At the r²SCAN-L level, ZrTaV2Ge2 (P4mm) (remark: doubtful: it includes the strain energy of another functional's geometry) shows an energy of formation of -0.51 eV/atom.

According to optB88-vdW, AgInTe2 (silver indium telluride) (Pmn21) has a density of states within about 0.4 eV of the Fermi level of 0.147 states/eV per atom.

According to WC, AlGa (Amm2) (3 + 3 superlattice) has a density of states within about 0.4 eV of the Fermi level of 0.390 states/eV per atom.

At the DFT (PBEsol) level, OsRuN4 (Pmn21) (2 + 2 superlattice) shows an elastic Debye temperature of 709.1 K.

According to MACE-MPA-0 (machine-learned potential), Ga4LaMg (F-43m) (remark: doubtful: the cell is unstable against strain in DFT) has an elastic constant C11 of 40.17 GPa, an elastic constant C12 of 49.34 GPa and an elastic constant C44 of -8.64 GPa.

At the DFT (r2SCAN) level, Ge4PoSTe2 (Fmm2) shows an energy of formation of -0.01 eV/atom.

At the DFT (LDA) level, GeNa4O6Si (Cm) (1 + 1 superlattice) shows a bulk modulus of 70 GPa.

At the MGGAC level, MoNbNi6 (P-6m2) (1 + 1 superlattice) shows a density of states within about 0.4 eV of the Fermi level of 0.756 states/eV per atom.

At the DFT (LDA) level, LaFeO3 (lanthanum ferrite) (Pm-3m) shows an energy of formation of -2.78 eV/atom. When LaFeO3 (Pnma) is measured, the formation enthalpy is -1351 kJ/mol (compiled experimental thermochemistry).

According to WC, O4SiSn (Cmmm) has an energy of formation of -2.11 eV/atom.

According to BLYP, CY5 (R-3m) has a density of states within about 0.4 eV of the Fermi level of 1.251 states/eV per atom.

At the v2-sregTM level, Pt2AuZn (P4/mmm) shows a density of states within about 0.4 eV of the Fermi level of 0.665 states/eV per atom.

According to DFT (PBEsol), PbSnTi6 (F4132) (2 + 2 superlattice) has a density of states within about 0.4 eV of the Fermi level of 1.406 states/eV per atom.

At the GW (G0W0@r²SCAN) level, Br4CuIn (I-4) shows a computed band gap of 2.84 eV.

According to mTASK, AlBi4InSr2 (P4/mmm) (1 + 1 superlattice) (remark: doubtful: the k-mesh, or the interpolation on it, may be too coarse) has a density of states within about 0.4 eV of the Fermi level of 0.424 states/eV per atom.

At the DFT (r2SCAN) level, CdCuNiY (R3m) shows a density of 7.388 g/cm³, a mean distance to the nearest neighbour of 2.652 Å, a lattice constant a of 4.447 Å, a lattice constant c of 12.74 Å and a mean distance from Cd to its 6 nearest neighbours of 2.640 Å.

According to DFT (PBEsol), B2C2LiNa (P-6m2) (4 + 4 superlattice) has an energy of formation of -0.21 eV/atom.

At the MACE-MPA-0 (machine-learned potential) level, AgBaCa (Cmcm) shows a volume of 37.7 Å³/atom.

At the hybrid DFT (HSE06) level, C2CrMo2N2Ti (P-3m1) (2 + 2 superlattice) shows a largest spin moment on one atom of 0.593 μB.

At the BEEF-vdW level, NNbTaZr (P4mm) (1 + 1 superlattice) (remark: doubtful: it includes the strain energy of another functional's geometry) shows an energy of formation of -0.80 eV/atom.

According to DFT (PBEsol), Fe2RbSe2 (I4/mmm) has a net moment of 1.15 μB/atom.

At the MS-PBEl level, h-Al2Ti shows a density of states within about 0.4 eV of the Fermi level of 0.455 states/eV per atom.

At the DFT (r2SCAN) level, TiCrMn (I4mm) shows an energy of formation of 0.07 eV/atom.

According to DFT (PBEsol), GaP (gallium phosphide) (P42/mnm) has a hole mass (harmonic mean over directions) of 0.290 m_e. Measurements on GaP (phase not stated) find a hole mass of 0.6 m_e (4 K).